At the r2SCAN+rVV10 level, O2 Pt1 [#164] (constrained to the NiO2 lattice) shows a calculated bandgap of 1.90 eV. Experimentally, O2 Pt1 (P-3m1) has a band gap of 1.3 eV (film, optical).
At the DFT-HSE06 level, Ga1 Rb1 Te2 [#140] shows a heat of formation of -0.82 eV per atom.
At the CHGNet 0.3.0 (machine-learned potential) level, Gd1 Nb1 O4 [#13] (remark: without LO-TO splitting) shows an ω_max(Γ) of 704 1/cm.
At the rVV10 level, O1 S1 Sb2 Te1 [#12] shows a heat of formation of -0.61 eV per atom.
At the evGW0@r2SCAN level, Ag1 Al1 Se2 [#156] (-1.5% [1-100] uniaxial strain) shows a calculated minimum direct energy gap of 2.193 eV. When unstrained Ag1 Al1 Se2 (I-42d) is measured, the band gap is 2.55 eV.
At the DFT-PBEsol level, Ba1 S3 Ti1 [#167] shows a heat of formation of -1.73 eV per atom.
At the DFT-PBEsol level, Sb1 Sr1 Zn1 [#194] shows a V/N of 26.7 Å3/atom.
According to DFT-HSE06, rock-salt GaTe ((001) plane strained biaxially by +2.25%) has a calculated bandgap of 0.00 eV. When unstrained GaTe (layered, C2/m) is measured, the band gap is 1.8 eV (0 K).
At the TASK level, B1 S1 [#42] shows a calculated bandgap of 2.57 eV. When B1 S1 (rhombohedral (r-B1 S1), R-3m) is measured, the optical gap is 3.1 eV (powder, absorption onset at 400 nm, p-type, UV-vis absorption).
According to MACE-MPA-0 (machine-learned potential), Ag1 Cu2 Pt4 Ti3 [#47] has an incompressibility of 161 GPa.
At the DFT-r2SCAN level, Al3 Cu1 [#223] shows a V/N of 14.9 Å3/atom.
At the HISS+SOC level, Ge1 Si5 Sn2 [#156] ((0001) plane strained biaxially by +1.6%, remaining dimensions unchanged) (remark: doubtful) shows a calculated minimum direct energy gap of 0.287 eV.
At the GFN1-xTB (tight binding) level, pyrite-type SiN2 (-1% [111] uniaxial strain) shows a calculated bandgap of 6.99 eV.
At the DFT-r2SCAN level, Pd1 Pt1 Rb4 Se4 [#12] shows an effective mass of electrons of 0.67 mₑ.
According to DFT-PBEsol, Al3P2As [Pmn21] has a lowest Γ-point phonon frequency excluding acoustic modes (imaginary reported as negative) of 77.66 1/cm.
According to rev-vdW-DF2, rock-salt HgO (remark: doubtful: two programs disagree under rev-vdW-DF2) has a calculated bandgap of 0.00 eV. In the lab, HgO (Pnma) shows a band gap of 2.2 eV (at an unstated temperature).